| compound | space group | case | functional | result | observed |
|---|---|---|---|---|---|
| KFeF<sub>5</sub> (potassium iron fluoride) | P4/mmm | transition: Néel | r2SCAN+U fit to orders | Curie-Weiss temperature from energy mapping -404 K; magnon bandwidth W from a fit to the energies of magnetic configurations 49 meV; magnon velocity from energy mapping 28.6 km/s | - |
| thiospinel magnesium thiochromite | - | transition: Curie | r2SCAN+rVV10 fit to orders | Curie-Weiss temperature from energy mapping 187 K; magnon bandwidth W from a fit to the energies of magnetic configurations 53 meV; spin-wave stiffness constant from a fit to the energies of magnetic configurations 26 meV Å² | - |
| Li<sub>3</sub>MnIrO<sub>5</sub> (lithium manganese iridium oxide) | C2/m | transition: Néel | r2SCAN fit to orders | Curie-Weiss temperature from energy mapping -17 K | - |
| VCO<sub>3</sub> | R-3c | transition: Curie | r2SCAN+U fit to orders | Curie-Weiss temperature from energy mapping 15 K; magnon bandwidth W from a fit to the energies of magnetic configurations 8 meV; spin-wave stiffness constant from a fit to the energies of magnetic configurations 9 meV Å² | - |
| Ni<sub>2</sub>Mn<sub>3</sub>F<sub>10</sub> (nickel manganese fluoride) | C2/m | transition: Curie | r2SCAN+U fit to orders | Curie-Weiss temperature from energy mapping -46 K; magnon bandwidth W from a fit to the energies of magnetic configurations 27 meV; spin-wave stiffness constant from a fit to the energies of magnetic configurations 39 meV Å² | - |
| NiTeO<sub>4</sub> | P2<sub>1</sub>/c | transition: Néel | r2SCAN+U fit to orders | Curie-Weiss temperature from energy mapping -61 K; magnon bandwidth W from a fit to the energies of magnetic configurations 18 meV; magnon velocity from energy mapping 7.9 km/s | - |
| Mg<sub>2</sub>FeO<sub>3</sub> (magnesium iron oxide) | C2/m | transition: Curie | r2SCAN+U fit to orders | Curie-Weiss temperature from energy mapping 55 K | - |
| MnPt<sub>3</sub>O<sub>4</sub> (manganese platinum oxide) | Cmmm | transition: Néel | r2SCAN+U fit to orders | Curie-Weiss temperature from energy mapping -88 K | - |
| vanadium(III) oxide | Cmc2<sub>1</sub> | transition: Curie | r2SCAN+U fit to orders | Curie-Weiss temperature from energy mapping 289 K; magnon bandwidth W from a fit to the energies of magnetic configurations 116 meV; spin-wave stiffness constant from a fit to the energies of magnetic configurations 146 meV Å² | V2O3 (R-3c): Curie-Weiss temperature = -600 K (powder, metallic state, below 400 K) |
| iron(III) oxide | C2/m | transition: Curie | r2SCAN+U fit to orders | Curie-Weiss temperature from energy mapping -1346 K | Fe2O3 (α, R-3c): Curie-Weiss temperature = -2940 K (from susceptibility well above the Néel temperature) |
| Li<sub>5</sub>Cr<sub>3</sub>O<sub>8</sub> (lithium chromium oxide) | P1 | transition: Curie | r2SCAN+U fit to orders | Curie-Weiss temperature from energy mapping 186 K; magnon bandwidth W from a fit to the energies of magnetic configurations 93 meV; spin-wave stiffness constant from a fit to the energies of magnetic configurations 27 meV Å² | - |
| MnPtO<sub>4</sub> (manganese platinum oxide) | I4<sub>1</sub>md | transition: Néel | r2SCAN+U fit to orders | Curie-Weiss temperature from energy mapping -116 K | - |
| wolframite nickel(II) tungstate | - | transition: Néel | r2SCAN+U fit to orders | Curie-Weiss temperature from energy mapping -17 K | Curie-Weiss temperature = -85 K (along b, by magnetic susceptibility, on a single crystal) |
| Cs<sub>3</sub>Fe<sub>2</sub>Cl<sub>9</sub> (cesium iron chloride) | P6<sub>3</sub>/mmc | transition: Néel | r2SCAN+U+rVV10 fit to orders | Curie-Weiss temperature from energy mapping -8 K | - |
| FeVO<sub>3</sub> (iron vanadium oxide) | R3c | transition: Néel | r2SCAN+U fit to orders | Curie-Weiss temperature from energy mapping -894 K | - |
| ReTiCa2O6 | P2_1/c, monoclinic | transition: Néel | r2SCAN fit to orders | Curie-Weiss temperature from energy mapping -644 K | - |
| CrMgSiO<sub>4</sub> | Imma | transition: Néel | r2SCAN+rVV10 fit to orders | Curie-Weiss temperature from energy mapping -659 K; magnon bandwidth W from a fit to the energies of magnetic configurations 83 meV; magnon velocity from energy mapping 33.8 km/s | - |
| NiMn<sub>2</sub>Cl<sub>6</sub> (nickel manganese chloride) | P2/m | transition: Curie | r2SCAN+U fit to orders | Curie-Weiss temperature from energy mapping -21 K | - |
| LiNiFeCl<sub>6</sub> (lithium nickel iron chloride) | Pnn2 | transition: Néel | r2SCAN+U fit to orders | Curie-Weiss temperature from energy mapping -155 K; magnon bandwidth W from a fit to the energies of magnetic configurations 52 meV; magnon velocity from energy mapping 5.7 km/s | - |
| Rb2Mn3S4 | Ibam | transition: Néel | r2SCAN fit to orders | Curie-Weiss temperature from energy mapping -1842 K | - |
| LiAlV<sub>4</sub>O<sub>6</sub> (lithium aluminum vanadium oxide) | C2/m | transition: Néel | r2SCAN+U fit to orders | Curie-Weiss temperature from energy mapping -1878 K; magnon bandwidth W from a fit to the energies of magnetic configurations 240 meV; magnon velocity from energy mapping 71.6 km/s | - |
| lithium manganese(III) oxide | I4<sub>1</sub>/a | transition: Néel | r2SCAN+U fit to orders | Curie-Weiss temperature from energy mapping -110 K; magnon bandwidth W from a fit to the energies of magnetic configurations 19 meV; magnon velocity from energy mapping 5.3 km/s | - |
| BaMnO<sub>2</sub> (barium manganese oxide) | P2<sub>1</sub>/c | transition: Néel | r2SCAN+U fit to orders | Curie-Weiss temperature from energy mapping -689 K; magnon bandwidth W from a fit to the energies of magnetic configurations 65 meV; magnon velocity from energy mapping 21.0 km/s | - |
| rubidium ferrite | P4<sub>1</sub>2<sub>1</sub>2 | transition: Néel | r2SCAN+U fit to orders | Curie-Weiss temperature from energy mapping -1435 K; magnon bandwidth W from a fit to the energies of magnetic configurations 137 meV; magnon velocity from energy mapping 42.7 km/s | - |